Computed values

Si2CN4 [Aea2, no. 41], (001) plane strained biaxially by +3.6%, remaining dimensions unchanged by PBE0@PBE => calculated band-gap energy 6.2 eV
Sr3HfTi2O9 [P4/mmm, no. 123], -0.8% isotropic strain within the (110) plane by PBEsol+U => calculated band-gap energy 2.1 eV
Os3NiSb3As5 [Pm, no. 6], (001) plane strained biaxially by -3%, remaining dimensions unchanged by optB88-vdW => calculated band-gap energy 0.0 eV
B12PbGe [P4/mmm] by PBEsol => calculated band-gap energy 0.4 eV
PbSb2O6-type strontium metaantimonate [P-31m, no. 162], uniaxially strained by -3% along [0001] by HSE06@PBE => calculated band-gap energy 4.6 eV [measured: unstrained SrSb2O6 (P-31m): band gap 5.0 eV (powder, optical)]
Cd2ZnSe3 [I-4m2, no. 119], +2% isotropic strain within the (001) plane by r2SCAN => calculated band-gap energy 1.2 eV [measured: unstrained Cd2ZnSe3 (alloy, P63mc): band gap 1.99 eV (295 K, photoluminescence)]
CaMnO3 [Pm-3m] by mBJ => calculated band-gap energy 1.6 eV [measured: CaMnO3 (Pnma): optical gap 1.55 eV (at room temperature, from the onset of optical conductivity)]
GaAl5P6 [Pmm2], on the lattice of GaAl5As6 by PBE0 => calculated band-gap energy 3.1 eV
VOBr, sheet, +4% biaxial strain in its plane by optB86b-vdW+U => calculated band-gap energy 0.3 eV
NaRbSn2I6 [P4/mmm, no. 123] by PBE+D3(BJ) => calculated band-gap energy 0.3 eV
CdZnS2 [P3m1, no. 156], -3% isotropic strain within the (11-20) plane by HSE06@PBE => calculated band-gap energy 2.5 eV
K2WCl6 (potassium hexachlorotungstate(IV)) [Fm-3m, no. 225], (001) plane strained biaxially by +1%, remaining dimensions unchanged by rev-vdW-DF2 => calculated band-gap energy 0.0 eV